First-principles data

## Zr2N2ClBr (R3m, rhombohedral), 2D sheet, 2 layers thick
SevenNet-l3i5+D3(BJ) (machine-learned potential) results
energy of cleavage: 0.29 J/m^2

## Hf2ZrS4TeSe (Cm, monoclinic)
PBE+D3(BJ) results
B0: 33 GPa

## ordered TiGe0.25Si1.75 (C2, monoclinic), point defect Ta_Ti (site 2 of 3), 1 out of 8
PBE results
substitution energy: 0.20 eV

## Al2Ga2SbAs3 (Cmm2, orthorhombic)
r2SCAN results
calculated band-gap energy: 0.82 eV

## GeSiO4 (Cmmm), (010) surface, 12.4 Å film
PBE results
ionization energy: 7.79 eV

## Ag2O8IBr (I-4, tetragonal)
PBEsol+D3(BJ) results
calculated largest spacing between adjacent energy levels near the Fermi level: 0.727 eV
calculated HOMO-LUMO energy gap ΔEHL: 0.216 eV

## 2H-PbI2
PBE+D3(BJ) results
frequency of the lowest Γ-point optical mode (negative values denote imaginary frequencies): 61.24 cm-1

## ordered Hf0.5Ti0.5O2(010) (Pc, monoclinic), 14.2 Å slab
HSE06 results
calculated minimum direct energy gap: 4.334 eV

## RhCo(11-20) (R-3m, rhombohedral), 7.9 Å slab
PBE results
E_vac − EF: 4.38 eV

## stishovite (SiO2) (P42/mnm)
SevenNet-l3i5+D3(BJ) (machine-learned potential) results
V/N: 7.9 Å³ per atom
expt.: volume 7.76 Å³/atom (diffraction)

## galena (PbS), (110) surface, 4.2 Å slab
WC results
ionization energy: 4.73 eV
expt.: PbS (Fm-3m): ionisation energy 5 eV (photoemission threshold)

## Ni8Al4Bi3Sb (Cm, monoclinic)
optB88-vdW results
V/N: 16.1 Å³ per atom

## cubic Rb2Se(111), 9.2 Å slab
r²SCAN+rVV10 results
EA: 1.05 eV

## Ga2BP3 (Pm, monoclinic), point defect Zn_Ga (site 4 of 4), 1 out of 8
PET-OMAD-S (machine-learned potential) results
substitution energy: 0.66 eV

## TiSi(100) (Cmmm, orthorhombic), 3.6 Å slab
RPBE results
remark: doubtful: it includes the strain energy of another functional's geometry
surface energy per unit area: 1.42 J/m^2

## Ni7Sn4 (P-6m2, hexagonal), point defect Ni_Sn⁰ (11-fold site), 33-atom supercell
AM05 results
remark: doubtful
net μ_spin per cell: 0.096 Bohr magnetons
maximum atom-resolved spin moment: 0.046 Bohr magnetons

## AlB2-type LuSi2, point defect V_Si⁰, 36-atom supercell
PBE results
average outward displacement of the defect's nearest neighbors: -0.748 Å
max. displacement of host atoms: 0.748 Å

## zincblende Si0.5Ge0.5
LDA results
V/N: 20.9 Å³ per atom

## C16 Zr2Fe
PBEsol results
calculated band-gap energy: 0.00 eV
expt.: band gap 0 eV (C16, a metal, no gap)

## ZrTi5N6(010) (C2/m, monoclinic), 13.7 Å slab
PBE results
surface energy per unit area: 2.66 J/m^2

## TaMo3N4, (10-10) film, about 7 Å thick, with As for the outermost N
r²SCAN+D3(BJ)+SOC results
E_vac − EF: 5.14 eV

## B2NP (P3m1, trigonal)
MACE-MPA-0 (machine-learned potential) results
formation enthalpy: -0.29 eV atom⁻¹

## WO3 (Pm-3m, cubic), point defect V_O⁰, 32-atom supercell
LDA results
remark: doubtful: the moment doesn't fit the electron count, so bands are partly filled on this k-mesh
net μ_spin per cell: 0.517 Bohr magnetons
maximum atom-resolved spin moment: 0.097 Bohr magnetons

## ordered WS1.5Se0.5 (Cm, monoclinic), 2D sheet, 3 layers thick
PBE+D3(BJ) results
remark: doubtful
EA: 4.82 eV